First-principles data

When triclinic Ca$_{6}$WMoO$_{12}$ (P$\bar{1}$) is calculated with r²SCAN, the formation energy from the elements is -3.00 eV atom⁻¹.
We ran r²SCAN+U on monoclinic Mo$_{2}$P$_{2}$O$_{7}$ (C2/m) and found that its formation energy from the elements is -2.08 eV atom⁻¹.
When B2 ZrCo (Pm-3m) (no spin) is calculated with r²SCAN, the formation energy from the elements is -0.12 eV atom⁻¹. Experiment gives ZrCo (Pm-3m) a formation enthalpy of -71.6 kJ/mol (298 K, direct synthesis calorimetry).
We ran r²SCAN+U on monoclinic K$_{4}$V$_{2}$O$_{7}$ (C2/m) and found that its formation energy from the elements is -2.30 eV atom⁻¹.
We ran r²SCAN on orthorhombic Mo$_{2}$GeB$_{2}$ (Cmcm) and found that its formation energy from the elements is -0.28 eV atom⁻¹.
When trigonal Ge$_{2}$Sb$_{2}$Te$_{5}$ (P3m1) is calculated with r²SCAN+rVV10, the formation energy from the elements is -0.08 eV atom⁻¹. In experiments on Ge2Sb2Te5 (layered tetradymite-like, P-3m1), the formation enthalpy is -96.16 kJ/mol (298 K, silver-saturated, extrapolated from 455-505 K, EMF of galvanic cells).
When hexagonal ScCoNiH$_{6}$ (P$\bar{6}$m2) is calculated with r²SCAN, the formation energy from the elements is -0.24 eV atom⁻¹.
When tetragonal Ag$_{2}$TiBr$_{2}$F$_{4}$ (I4/mmm) (treated as non-magnetic) is calculated with r²SCAN+rVV10, the formation energy from the elements is -2.17 eV atom⁻¹.
We ran r²SCAN on hexagonal Ba$_{5}$Bi$_{3}$ (P6$_{3}$/mcm) (treated as non-magnetic) and found that its formation energy from the elements is -1.12 eV atom⁻¹.
When orthorhombic Na$_{3}$Ga$_{2}$Sn$_{2}$Bi (Cmcm) is calculated with r²SCAN+rVV10, the formation energy from the elements is -0.28 eV atom⁻¹.
When LuZr4Pb3Se (P-31m) is calculated with r²SCAN, the formation energy from the elements is -0.67 eV atom⁻¹.
We ran PBE on monoclinic Gd$_{6}$C$_{2}$O$_{5}$ (C2/m) and found that its formation energy from the elements is -2.30 eV atom⁻¹.